hexagonal diamond tin (space group P63/mmc); r²SCAN; volume: 35.3 Å³ per atom; vs experimental value: Sn (I41/amd): volume = 27.05 Å³/atom (diffraction)
As5Ga2In3 (space group R3m); PET-MAD-S 1.6 (machine-learned potential); volume: 26.2 Å³ per atom